an independent-particle absorption spectrum (r²SCAN+rVV10, shifted to HSE06's gap) gives BMg2N3Zn (space group R3m) a birefringence value (Δn) at λ = 589 nm of 0.155, an index of refraction at 589 nm of 2.24 and a theoretical blueshift of the optical absorption onset from the electronic band gap of 0.02 eV.
an independent-particle absorption spectrum (r²SCAN, shifted to HSE06's gap) gives GaNbO4 (space group C2/m) a birefringence value (Δn) at λ = 589 nm of 0.074, an index of refraction at 589 nm of 2.06 and a theoretical blueshift of the optical absorption onset from the electronic band gap of 0.38 eV.
an independent-particle absorption spectrum (r²SCAN, shifted to HSE06's gap) predicts that K4CaZnSe4 (space group I222) has a birefringence value (Δn) at λ = 589 nm of 0.080, an index of refraction at 589 nm of 2.07 and a theoretical blueshift of the optical absorption onset from the electronic band gap of 0.17 eV.
When Ge3N4 (Fd-3m) is measured, the refractive index is 2.4 (Brillouin scattering combined with laser ultrasonics). an independent-particle absorption spectrum (r²SCAN, shifted to HSE06's gap) predicts that alpha-Ge3N4 has a birefringence value (Δn) at λ = 589 nm of 0.008, an index of refraction at 589 nm of 2.14 and a theoretical blueshift of the optical absorption onset from the electronic band gap of 0.56 eV.
an independent-particle absorption spectrum (r²SCAN+rVV10, shifted to HSE06's gap) gives RbAuBr3 (space group C2/m) (remark: on HSE06's gap) a birefringence value (Δn) at λ = 589 nm of 0.954 and an index of refraction at 589 nm of 1.54.
an independent-particle absorption spectrum (r²SCAN+rVV10, shifted to HSE06's gap) predicts that CsSb3Te2 (space group Cm) has a birefringence value (Δn) at λ = 589 nm of 2.303, an index of refraction at 589 nm of 5.35 and a theoretical blueshift of the optical absorption onset from the electronic band gap of 0.27 eV.
an independent-particle absorption spectrum (r²SCAN+rVV10, shifted to HSE06's gap) gives GaHgInSe2 (space group Pmn2_1) a birefringence value (Δn) at λ = 589 nm of 0.198, an index of refraction at 589 nm of 3.23 and a theoretical blueshift of the optical absorption onset from the electronic band gap of 0.37 eV.
an independent-particle absorption spectrum (r²SCAN+rVV10, shifted to HSE06's gap) gives MgP4 (space group P2_1/c) a birefringence value (Δn) at λ = 589 nm of 0.373, an index of refraction at 589 nm of 3.40 and a theoretical blueshift of the optical absorption onset from the electronic band gap of 0.66 eV.
an independent-particle absorption spectrum (r²SCAN, shifted to HSE06's gap) gives BrNSr2 (space group R-3m) a birefringence value (Δn) at λ = 589 nm of 0.024, an index of refraction at 589 nm of 2.21 and a theoretical blueshift of the optical absorption onset from the electronic band gap of 0.07 eV.
an independent-particle absorption spectrum (r²SCAN, shifted to HSE06's gap) gives Li4Sr3Ti2N6 (space group C2/m) a birefringence value (Δn) at λ = 589 nm of 0.161, an index of refraction at 589 nm of 2.42 and a theoretical blueshift of the optical absorption onset from the electronic band gap of 0.24 eV.
an independent-particle absorption spectrum (r²SCAN+rVV10, shifted to HSE06's gap) gives BCCa2F3 (space group Cmce) a birefringence value (Δn) at λ = 589 nm of 0.119, an index of refraction at 589 nm of 1.49 and a theoretical blueshift of the optical absorption onset from the electronic band gap of 0.03 eV.
an independent-particle absorption spectrum (r²SCAN+rVV10, shifted to HSE06's gap) predicts that CaS4SiSn (space group Pnma) has a birefringence value (Δn) at λ = 589 nm of 0.212, an index of refraction at 589 nm of 2.62 and a theoretical blueshift of the optical absorption onset from the electronic band gap of 0.30 eV.
an independent-particle absorption spectrum (r²SCAN, shifted to HSE06's gap) predicts that Ba5Hf3O15Sb2 (space group C2/m) has a birefringence value (Δn) at λ = 589 nm of 0.035, an index of refraction at 589 nm of 2.13 and a theoretical blueshift of the optical absorption onset from the electronic band gap of 0.33 eV.
an independent-particle absorption spectrum (r²SCAN+rVV10, shifted to HSE06's gap) gives Ge2LiN3 (space group Cmc2_1) a birefringence value (Δn) at λ = 589 nm of 0.030, an index of refraction at 589 nm of 2.17 and a theoretical blueshift of the optical absorption onset from the electronic band gap of 0.04 eV.
an independent-particle absorption spectrum (r²SCAN, shifted to HSE06's gap) predicts that Na4Sn3F10 (space group C2/c) has a birefringence value (Δn) at λ = 589 nm of 0.065, an index of refraction at 589 nm of 1.63 and a theoretical blueshift of the optical absorption onset from the electronic band gap of 0.43 eV.
an independent-particle absorption spectrum (r²SCAN, shifted to HSE06's gap) predicts that AsLiMoO6 (space group R3) has a birefringence value (Δn) at λ = 589 nm of 0.003, an index of refraction at 589 nm of 2.57 and a theoretical blueshift of the optical absorption onset from the electronic band gap of 0.53 eV.